Computed values

RPBE on r²SCAN geometries gives Cu hopping between interstitial positions in Ti (P63/mmc, #194) (remark: not checked against measurements; activation energies built on it missed their lab check) a barrier to long-range 3D migration of 0.19 eV. r²SCAN with HSE06 band edges gives vanadium incorporated on the La sublattice in hexagonal La2O3 (P-3m1, #164) (at the chemical-potential limit giving the lowest formation energy, Δμ(V) = -0.01 eV, Δμ(La) = -1.91 eV (elemental references)) (remark: not checked against measurements) a formation energy at the VBM for charge state +2 of -4.44 eV, a formation energy at the VBM for charge state +1 of -1.70 eV, a formation energy at the VBM for charge state 0 of 1.47 eV, a formation energy at the VBM for charge state -1 of 5.76 eV, a formation energy at the VBM for charge state -2 of 10.39 eV and a formation energy at the VBM for charge state -3 of 15.64 eV. optB88-vdW//rev-vdW-DF2 predicts that the reaction Al(CH3)3* + TiI4* → Al(CH3)3I* + TiI3* on the Al-terminated Al3Ti(110) surface (remark: this method puts whole depositions too far uphill) has a reaction energy relative to isolated adsorbed species, without coadsorbate interactions of 0.14 eV. rev-vdW-DF2 on r²SCAN+rVV10 geometries predicts that one Ag atom on free-standing pristine monolayer MoS2 in the 1H phase, under 2% biaxial tension (remark: not checked against measurements) has an E_b for penetration through the sheet, from the landing site of 4.71 eV. rev-vdW-DF2 predicts that anosovite-type Ta3N5 (remark: not checked against measurements) has a formation energy from the elements of -1.16 eV/atom. Experimentally, it has a formation enthalpy of -849.8 kJ/mol (powder, high-temperature oxide melt drop solution calorimetry). harmonic transition-state theory on RPBE//rev-vdW-DF2 predicts that HCOO(a) → CO2(a) + H(a) on the Mo(110) facet has a 200 °C forward rate constant, log10(k/s⁻¹) of 8.7, a 300 °C forward rate constant, log10(k/s⁻¹) of 9.5, a 400 °C forward rate constant, log10(k/s⁻¹) of 10.1 and a log10(k_rev/s⁻¹) at 300 °C, per site at unit coverages of 7.3. harmonic transition-state theory on r²SCAN+rVV10//rev-vdW-DF2 gives the Langmuir–Hinshelwood reaction of Ta(NH)I4* with H* yielding Ta(NH)I3* and HI* on N-terminated epsilon-TaN(10-11) (remark: the same calculation in rev-vdW-DF2 missed its lab check on barriers; a much lower path may exist; a reactant or product has no intact minimum) a log₁₀(k_1/s⁻¹), forward step, per site with θ = 1 for each adsorbed reactant, T = 200 °C of -18.3, a log₁₀(k_1/s⁻¹), forward step, per site with θ = 1 for each adsorbed reactant, T = 300 °C of -12.7 and a log₁₀(k_1/s⁻¹), forward step, per site with θ = 1 for each adsorbed reactant, T = 400 °C of -8.7. r²SCAN+rVV10//rev-vdW-DF2 predicts that OH adlayer on the Ir(111) surface (slab cell with a surface area of 1.03 nm²) (remark: a forced packing, past saturation) has a ΔE_f per adsorbate at 16.5 nm^-2 vs. H2O(g) and H2(g), mean of 0.08 eV.